trigonal Hf2SnSSe5 in #156 | r²SCAN+D3(BJ) | volume per atom: 25.1 A^3/atom
cubic Be4Se3O in #215 | SOGGA11-X | calculated E_g (direct): 4.506 eV
orthorhombic FrK4Br5 in #71, +3.6% uniaxial strain along [010], other dimensions held | PET-MAD-S 1.6+D3(BJ) (machine-learned potential) | energy relative to the unstrained structure: 5.014 meV/atom | axial stress under uniaxial loading (tensile positive): 1.043 GPa
Sc3AlN4 in Cmmm, -0.5% biaxial strain in the (001) plane | LDA (VWN) (remark: doubtful: the gap is so narrow that the bands may be crossed or inverted) | calculated energy gap: 0.13 eV
orthorhombic Ba2Sr2O3 in #35 | DFT-r2SCAN | volume per atom: 29.0 A^3/atom
cubic NbSi in #198 | DFT-r2SCAN | DOS within ~0.2 eV of E_F: 0.416 states/eV per atom
monoclinic B8P3As4Sb in #6 | r²SCAN+D3(BJ)-ATM (remark: doubtful) | relative permittivity ε_r (electronic contribution, averaged over directions): 9.402 | direction-averaged n(0): 3.066
orthorhombic MoPt2 in #71, +0.8% biaxial strain in the (100) plane | DFT-r2SCAN | minimum optical phonon frequency ω_min at the Γ point (imaginary modes negative): 105.0 cm^-1
orthorhombic Mn4Fe2Si3Ge3 in #44 | DFT-r2SCAN | volume per atom: 14.3 A^3/atom
orthorhombic Ta5MoN6 in #44 | DFT-r2SCAN | volume per atom: 11.3 A^3/atom
CsK3Au2P2 in Pm | DFT-PBEsol | heat of formation: -0.46 eV atom⁻¹
tetragonal Au3AsTe4 in #121 | vdW-DF-cx | calculated energy gap: 0.00 eV
tetragonal ScTe in #129 | optB88-vdW | DOS within ~0.2 eV of E_F: 0.681 states/eV per atom | avg. Fermi velocity v_F: 3.706 10⁵ m/s
tetragonal Al2Se3 in #109 | HISS | volume per atom: 27.7 A^3/atom [measured: Al2Se3 (Cc): volume 24.63 Å³/atom (diffraction)]
tetragonal NaAlSe2 in #122 | PET-OMAD-S (machine-learned potential) | G_Hill: 11.09 GPa | Hill Young's modulus E_H: 29.50 GPa | C11: 65.19 GPa | C12: 25.27 GPa | C13: 25.47 GPa | C33: 24.09 GPa
rhombohedral In5N2P2As in #160 | DFT-PBEsol (remark: without LO-TO splitting) | top zone-centre optical mode: 509 cm^-1
tetragonal CsCaCl3 in #127 | DFT-PBEsol (remark: without LO-TO splitting) | top zone-centre optical mode: 264 cm^-1
hexagonal NaIF2 in #194 | DD-r²SCANH+SOC | calculated E_g (direct): 3.528 eV
rhombohedral Ba2PtGa in #160 | DFT-HSE06 (remark: without LO-TO splitting) | top zone-centre optical mode: 161 cm^-1
rhombohedral Mg2Pb2SnS5 in #160, -1.2% uniaxial strain along [0001] | DFT-HSE06 | calculated energy gap: 0.84 eV
tetragonal TiPd5Zn in #123 | TPSS | volume per atom: 15.5 A^3/atom
HfZrGa2 in Amm2 | DFT (LDA) | heat of formation: -0.63 eV atom⁻¹
tetragonal AgCu2Ga in #123 | DFT-HSE06 (remark: doubtful: it relaxed to a cell whose proportions differ from the given one's by over 8%; without LO-TO splitting) | top zone-centre optical mode: 203 cm^-1
trigonal Lu2SSeH2 in #164 | DFT-r2SCAN | static relative permittivity: 16.1
tetragonal Ga4AlP4As in #119 | DFT (LDA) | heat of formation: -0.44 eV atom⁻¹
monoclinic Al6AsPS4 in #12 | DFT-HSE06 | calculated energy gap: 0.00 eV
tetragonal SrRhSi in #129 | DFT-r2SCAN | heat of formation: -0.85 eV atom⁻¹
AlB2N2P in I-4m2 | PET-OMAD-S (machine-learned potential) | C44: 187.6 GPa | VRH Poisson's ratio: 0.188 | empirically estimated Vickers hardness: 24.33 GPa | aggregate compressional wave velocity V_P: 11.47 km s⁻¹ | aggregate shear-wave velocity V_S: 7.110 km s⁻¹ | elastic Debye temperature θ_D: 1108 K
BaHfS3 in R-3c | MACE-MPA-0 (machine-learned potential) | C11: 86.98 GPa | C12: 88.18 GPa | C13: 47.90 GPa | C33: 103.1 GPa | C44: -28.63 GPa
rhombohedral RhPdO2 in #166, -2% uniaxial strain along [11-20] | DFT-r2SCAN (remark: without LO-TO splitting) | top zone-centre optical mode: 675 cm^-1 [measured: unstrained RhPdO2 (delafossite, R-3m): highest zone-centre phonon 664 cm⁻¹ (A1g, highest of Raman-active modes only, Raman scattering)]
La4Au2Zn5Ag in Fmm2 | rMS-RPBEl (remark: doubtful: it includes the strain energy of another functional's geometry) | ΔE_mix vs. Pmm2 La2AuAg3 and Pmm2 La2AuZn3: -8.455 meV/atom
cubic TiNi4Au in #216 | DFT (LDA) | volume per atom: 11.7 A^3/atom